CaPdAg (space group Imma) by PBEsol -> resistivity at 300 K 7.7 μΩ cm
KNaLiVSe4 (space group I-4) by WC -> calculated band gap 0.88 eV
orthorhombic Au₂Mo₃Ta (space group Amm2, No. 38) by MS-PBEl -> density of states within about 0.2 eV of the Fermi level 0.661 states/eV per atom
CdMg2Cu2 (space group I4/mmm) by MS2 (remark: doubtful: it includes the strain energy of another functional's geometry) -> formation energy 0.22 eV per atom
monoclinic MoZr₂ (space group C2/m, No. 12) by HSE06 -> calculated band gap 0.00 eV
rhombohedral TlAgSe₂ (space group R3̄m, No. 166), biaxially strained by -1.2% in the (112̄0) plane by r²SCAN -> volume 23.1 Å³ per atom [lab value: unstrained TlAgSe2 (P-31m): volume 28.01 Å³/atom (diffraction)]
cubic InMgSrK (space group F4̄3m, No. 216) by PBEsol -> density of states within about 0.2 eV of the Fermi level 0.913 states/eV per atom, mean Fermi velocity 4.394 10⁵ m/s, shear modulus (Hill average) 7.59 GPa, Young's modulus (Hill average) 20.04 GPa, elastic constant C11 20.58 GPa, elastic constant C12 17.65 GPa
cubic Sr₃NF₃ (space group Pm3̄m, No. 221) by optPBE-vdW -> lowest optical phonon at the zone centre (negative if imaginary) 82.62 cm⁻¹
orthorhombic TiW₂HfO₈ (space group Imm2, No. 44) by PBEsol (remark: without LO-TO splitting) -> highest zone-center phonon frequency 750 cm⁻¹
monoclinic In₂CdGeSbAs₃ (space group Cm, No. 8), +0.75% axial strain in the [010] direction by PBEsol -> volume 28.1 Å³ per atom
monoclinic NbCuO₃ (space group C2/m, No. 12), biaxially strained by -1% in the (001) plane by GW (G₀W₀@r2SCAN) -> calculated smallest direct gap 2.483 eV [lab value: unstrained NbCuO3 (C2/m): smallest direct gap 2.09 eV (powder, diffuse reflectance)]
hexagonal germanium dioxide, [11̄00] axis strained by +1.6%, remaining dimensions unchanged by r²SCAN (remark: without LO-TO splitting) -> highest zone-center phonon frequency 946 cm⁻¹ [lab value: unstrained GeO2 (P3121): highest zone-centre phonon 960 cm⁻¹ (Raman)]
tetragonal ordered Sr₀.₇₅Ca₀.₂₅F₂ (space group I4/mmm, No. 139) by PBEsol -> lowest optical phonon at the zone centre (negative if imaginary) 118.8 cm⁻¹
monoclinic In₂CoAgAu₂ (space group C2, No. 5) by r²SCAN (remark: not the ground state) -> density of states within about 0.2 eV of the Fermi level 0.296 states/eV per atom, spin polarisation near the Fermi level -18.69 %, largest spin moment on one atom 2.040 μB
ScTaO4 (space group P21/c) by vdW-DF3-opt1 -> volume 11.8 Å³ per atom
monoclinic Bi₂Mg₂O₇ (space group C2/m, No. 12), constrained to the Mg₂V₂O₇ lattice by r²SCAN -> mean distance to the nearest neighbour 1.944 Å, mean distance from the Bi site to its 4 nearest neighbours 1.946 Å
tetragonal ScYS₂ (space group P4/mmm, No. 123) by r²SCAN -> density 4.194 g/cm³, mean distance to the nearest neighbour 2.695 Å, mean distance from Sc to its 6 nearest neighbours 2.696 Å, mean distance from Y to its 6 nearest neighbours 2.696 Å
trigonal MoW₃Si₂C₆ (space group P3m1, No. 156) by HSE06 -> density of states within about 0.4 eV of the Fermi level 0.363 states/eV per atom
triclinic GaAlAg₂S₂Te₂ (space group P1, No. 1) by PBEsol -> mean electron effective mass 0.12 electron masses
orthorhombic NiCoGeSi (space group Pmn2₁, No. 31) by PBEsol (remark: doubtful) -> density of states within about 0.2 eV of the Fermi level 0.334 states/eV per atom
L12 TiAl3 (space group Pm-3m) by LDA -> density of states within about 0.2 eV of the Fermi level 0.597 states/eV per atom, mean Fermi velocity 5.170 10⁵ m/s
cubic AgSc₅S₈ (space group F4̄3m, No. 216) by r²SCAN -> hole mass (harmonic mean over directions) 0.886 m_e
rhombohedral W₅Mo₂ (space group R3̄m, No. 166) by HSE06 -> formation energy 0.00 eV per atom
Ti4Bi2SbAs5 (space group Pm) by PET-MAD-S 1.6 (machine-learned potential) -> formation energy -0.45 eV per atom
tetragonal Ir₂NbTaLa (space group I4̄m2, No. 119) by optB88-vdW -> density of states within about 0.2 eV of the Fermi level 0.651 states/eV per atom
Ir2P2TeS (space group P21) by PET-OMat-S (machine-learned potential) -> shear modulus (Hill average) 103.8 GPa, Young's modulus (Hill average) 257.1 GPa, highest zone-centre vibration of the computed cell 419.9 cm⁻¹, energy of mixing from IrPTe and IrPS in the P213 structure 85.29 meV/atom, Poisson's ratio (Hill average) 0.239, longitudinal speed of sound in a polycrystal 5.570 km/s
tetragonal HfLaMg₆ (space group P4/mmm, No. 123) by PBEsol (remark: without LO-TO splitting) -> highest zone-center phonon frequency 265 cm⁻¹
hexagonal Al₃NiY₃Ge₂ (space group P6̄2m, No. 189) by r²SCAN -> resistivity from phonons at 300 K (in the basal plane) 43.20 μΩ cm, resistivity from phonons at 300 K (along c) 58.23 μΩ cm, electron-phonon coupling constant λ 0.416, electrons' mean free path at 300 K 5.607 nm
orthorhombic Al₂GaScN₄ (space group Cmmm, No. 65), biaxially strained by +1% in the (100) plane by PBEsol -> lowest optical phonon at the zone centre (negative if imaginary) 173.9 cm⁻¹, mean lattice thermal conductivity at 300 K 12.45 W/(m K), mean lattice thermal conductivity at 300 K with a single isotope of each element 12.51 W/(m K)
hexagonal AgNaTe (space group P6₃/mmc, No. 194) by WC (remark: doubtful: the gap is so narrow that the bands may be inverted) -> mean electron effective mass 0.03 electron masses
Mo2ReSSe5 (space group Cm), -2.4% biaxial strain in the (001) plane, other dimensions held by HISS+SOC -> calculated band gap 0.00 eV
cubic V₄WMn (space group F4̄3m, No. 216) by HSE06 -> net magnetic moment 0.28 μB per atom